First-principles data

rev-vdW-DF2 gives VW₃S₇Se (P3m1, trigonal) a density of 6.941 g cm⁻³, a nearest-neighbor distance averaged over all atoms of 2.412 Å, an a-axis length of 3.185 Å, a c lattice constant of 24.66 Å and an average distance from the V site to its 6 nearest neighbors of 2.358 Å.
DFT (PBEsol) gives KAgH₂O₂ (Pm, monoclinic) a density of 3.845 g cm⁻³, a nearest-neighbor distance averaged over all atoms of 1.456 Å, an a-axis length of 3.060 Å, a b lattice parameter of 4.117 Å, a c lattice constant of 6.378 Å and an angle between the a and c axes of the conventional cell of 103.4 °.
r2SCAN meta-GGA predicts that 3R-InAgO₂ has a density of 7.138 g cm⁻³, a nearest-neighbor distance averaged over all atoms of 2.108 Å, an a-axis length of 3.290 Å, a c lattice constant of 18.96 Å and an average distance from the In site to its 6 nearest neighbors of 2.184 Å. Experiment gives it a = 3.276, c = 18.875 Å (3-layer polytype, powder X-ray diffraction).
r2SCAN meta-GGA gives cubic BaSnO₃ a density of 7.160 g cm⁻³, a nearest-neighbor distance averaged over all atoms of 2.237 Å, an a-axis length of 4.131 Å and an average distance from the Ba site to its 12 nearest neighbors of 2.921 Å. Measurements on BaSnO3 (Pm-3m) find a density of 7.24 g/cm³ (cubic, 298 K) and a = 4.117 Å (cubic).
DFT (PBEsol) gives ZnSnS₂ (R3̄m, rhombohedral) a density of 5.258 g cm⁻³, a nearest-neighbor distance averaged over all atoms of 2.634 Å, an a-axis length of 3.799 Å, a c lattice constant of 18.81 Å and an average distance from the Sn site to its 6 nearest neighbors of 2.840 Å.
DFT (PBEsol) gives Co (Fm-3m) a density of 9.393 g cm⁻³, a nearest-neighbor distance averaged over all atoms of 2.452 Å, an a-axis length of 3.467 Å and an average distance from the Co site to its 12 nearest neighbors of 2.452 Å. Experiment gives it a density of 8.72 g/cm³ (beta, fcc, x-ray) and a = 3.548 Å (α, fcc, phase not stable at room temperature, measurement temperature unclear).
DFT (PBE) gives Hf₃SiO₈ (Pmm2, orthorhombic) a density of 8.685 g cm⁻³, a nearest-neighbor distance averaged over all atoms of 1.903 Å, an a-axis length of 3.421 Å, a b lattice parameter of 7.145 Å, a c lattice constant of 5.409 Å and an average distance from the Si site to its 4 nearest neighbors of 1.776 Å.
DFT (PBE) predicts that HfSnS₄ (Cmmm, orthorhombic) has a density of 5.035 g cm⁻³, a nearest-neighbor distance averaged over all atoms of 2.523 Å, an a-axis length of 8.558 Å, a b lattice parameter of 8.709 Å, a c lattice constant of 3.765 Å and an average distance from the S site to its 3 nearest neighbors of 2.561 Å.
PBE+D3(BJ) gives GaB3N2As2 (Cm) a density of 4.497 g cm⁻³, a nearest-neighbor distance averaged over all atoms of 1.676 Å, an a-axis length of 15.96 Å, a b lattice parameter of 2.577 Å, a c lattice constant of 5.293 Å and an angle between the a and c axes of the conventional cell of 108.1 °.
DFT (PBEsol) predicts that LaFe₂BiO₆ (R32, rhombohedral) has a density of 8.267 g cm⁻³, a nearest-neighbor distance averaged over all atoms of 2.029 Å, an a-axis length of 5.454 Å, a c lattice constant of 13.00 Å and an average distance from the Fe site to its 6 nearest neighbors of 1.939 Å.
DFT (PBEsol) gives CsCl-type BeNi (-1.6% isotropic strain within the (001) plane) a density of 6.552 g cm⁻³, a nearest-neighbor distance averaged over all atoms of 2.235 Å, a minimum first-shell distance around Be of 2.235 Å, a largest Be–ligand distance in the first coordination shell of 2.235 Å and an out-of-plane strain normal to (001) of 2.754 %. In experiments on unstrained BeNi (B2, Pm-3m), the density is 6.25 g/cm³.
DFT (PBE) predicts that In2GaAl4Sb7 (Imm2) has a density of 4.690 g cm⁻³, a nearest-neighbor distance averaged over all atoms of 2.719 Å, an a-axis length of 4.485 Å, a b lattice parameter of 31.37 Å, a c lattice constant of 6.341 Å and an average distance from the Sb site to its 4 nearest neighbors of 2.747 Å.
r2SCAN meta-GGA gives In₈P₃As₅ (P2, monoclinic) a density of 5.247 g cm⁻³, a nearest-neighbor distance averaged over all atoms of 2.592 Å, an a-axis length of 8.531 Å, a b lattice parameter of 6.030 Å, a c lattice constant of 9.532 Å and an angle between the a and c axes of the conventional cell of 116.5 °.
DFT (PBEsol) gives CaCd₂ (Imma, orthorhombic) a density of 5.804 g cm⁻³, a nearest-neighbor distance averaged over all atoms of 2.989 Å, an a-axis length of 4.897 Å, a b lattice parameter of 7.409 Å and an average distance from the Cd site to its 4 nearest neighbors of 2.882 Å.
DFT (PBE) gives GaN (P6₃/mmc, hexagonal) a density of 6.975 g cm⁻³, a nearest-neighbor distance averaged over all atoms of 2.153 Å, an a-axis length of 3.005 Å, a c lattice constant of 5.097 Å and a minimum Ga–neighbor distance d_min of 2.153 Å. As measured, GaN (wurtzite, P63mc) has a density of 6.15 g/cm³.
DFT (PBEsol) predicts that Fe2OSe (R-3m) has a density of 6.948 g cm⁻³, a nearest-neighbor distance averaged over all atoms of 2.219 Å, an a-axis length of 3.277 Å, a c lattice constant of 15.94 Å and an average distance from the Fe site to its 3 nearest neighbors of 2.102 Å.